We ran PBEsol on B19 MoRh and found that its lowest Γ-point phonon frequency excluding acoustic modes (imaginary reported as negative) is 82.29 cm⁻¹. We ran SCAN on Pt₂CuAl (No. 47) and found that its E_form is -0.9 eV per atom. When AlSiP (No. 8) is calculated with LDA, the atomic volume is 20 Å3/atom. We ran r2SCAN+rVV10 on Y3Rh2Ag (P4/mmm) and found that its E_form is -0.7 eV per atom. We ran LDA on SnSi₅ (No. 44) (remark: doubtful: the gap is so narrow that the bands may be inverted) and found that its hole effective mass (harmonic mean over directions) is 0.185 mₑ. When HfTi₂Zn (No. 123) is calculated with rev-vdW-DF2, the atomic volume is 18 Å3/atom. We ran PET-OMAD-S (machine-learned potential) on A15 Mo₃Si (No. 223) and found that its longitudinal acoustic velocity (polycrystalline average) is 6.860 km/s, its transverse acoustic velocity vT in polycrystalline form is 3.868 km/s and its θD from elastic constants is 527.2 K. In the lab, it shows a Debye temperature of 450 K. When reidite (ZrSiO₄) (No. 88) is calculated with rigid-ion Morse (force field), the atomic volume is 10 Å3/atom. Experiment gives ZrSiO4 (I41/a) a volume of 10.09 Å³/atom (diffraction). When cubic V₃Si is calculated with r²SCAN, the unit-cell parameter a is 4.678 Å and the mass density is 5.869 g cm⁻³. As measured, it has a = 4.719 Å (cubic, single crystal, 80 K, undeformed, 24.6 at% Si, Kossel X-ray diffraction) and a density of 5.74 g/cm³ (cubic, theoretical density). When YInSTe (R3m) is calculated with optB88-vdW, the hole effective mass (harmonic mean over directions) is 0.327 mₑ. When OsOI₂ (No. 71) is calculated with SevenNet-0 (machine-learned potential) (remark: doubtful: it includes the strain energy of another functional's geometry), the E_form is -0.4 eV per atom. We ran EAM (force field) on B20 PtAl (remark: without LO-TO splitting) and found that its maximum zone-center phonon frequency (no LO-TO splitting) is 308 cm⁻¹.